Cd3ZnSeTe3 (space group Pmm2, #25) / Stillinger-Weber (force field) / volume per atom 31 A^3/atom
K2Li2PtO4 (space group C2/m), +1% uniaxial strain along [001] / DFT-HSE06 / volume per atom 12 A^3/atom
RbAg3Te2 (space group P-3m1), -0.8% biaxial strain in the (0001) plane / rMS-RPBEl / volume per atom 41 A^3/atom [lab value: unstrained RbAg3Te2 (C2/m): volume = 28.47 Å³/atom (diffraction)]
MgTiRuIr (space group F-43m, #216), biaxial ε_∥ = +2%, (111) plane / DFT-PBEsol / volume per atom 15 A^3/atom
Ti2CoAl2 (space group I4mm, #107) / DFT-r2SCAN / volume per atom 14 A^3/atom
ScAlN2 (space group R-3m, #166), P = 4 GPa / DFT-r2SCAN / volume per atom 10 A^3/atom
La2AgMg (space group Amm2, #38) / vdW-DF (remark: doubtful: it relaxed to a cell whose proportions differ from the given one's by over 8%) / volume per atom 31 A^3/atom
Hf2TiN2 (space group C2/m, #12) / vdW-DF2 / volume per atom 14 A^3/atom
Na2AgCuSe2 (space group P-6m2) / DFT-HSE06 / volume per atom 22 A^3/atom
MgZn3Si4As8 (space group P1) / DFT-HSE06 / volume per atom 22 A^3/atom
TiIrCuGa (space group F-43m, #216) / MACE-MPA-0 (machine-learned potential) / volume per atom 14 A^3/atom
CaEu2Zn2Ga (space group I4mm) / PET-OMat-S (machine-learned potential) / volume per atom 26 A^3/atom
I4BrCl (space group P1, #1) / PET-OMAD-S+D3(BJ) (machine-learned potential) / volume per atom 35 A^3/atom
Ni6In5Sn (space group R32, #155) / HSE03 / volume per atom 17 A^3/atom
Sr2Pd3O5 (space group Cmmm, #65) / DFT-HSE06 / volume per atom 14 A^3/atom
Cs2KAt3 (space group P-3m1, #164) / DFT-r2SCAN / volume per atom 58 A^3/atom
Zr2MoWGe4Si4 (space group C222, #21) / PET-OMat-S (machine-learned potential) / volume per atom 16 A^3/atom
Ti3S4Te2 (space group P-3m1, #164) / rVV10 / volume per atom 22 A^3/atom
CdAl4As4S (space group R3m, #160), biaxial ε_∥ = +0.5%, (10-10) plane / SevenNet-l3i5 (machine-learned potential) / volume per atom 24 A^3/atom
VNi2 (space group Cmcm, #63) / SevenNet-0 (machine-learned potential) / volume per atom 11 A^3/atom [lab value: VNi2 (Immm): volume = 11.57 Å³/atom (diffraction)]
Mg2YSi2 (space group P4/mmm) / mBEEF / volume per atom 20 A^3/atom
VCu3 (space group Pm-3m, #221) / DFT-r2SCAN / volume per atom 13 A^3/atom
Cd4MgS4Se (space group R3m, #160), biaxial ε_∥ = +0.8%, (11-20) plane / r²SCAN+D3(BJ) / volume per atom 25 A^3/atom
Zn2Hg4Se5Te (space group P3m1, #156) / PET-MAD-S 1.6 (machine-learned potential) / volume per atom 28 A^3/atom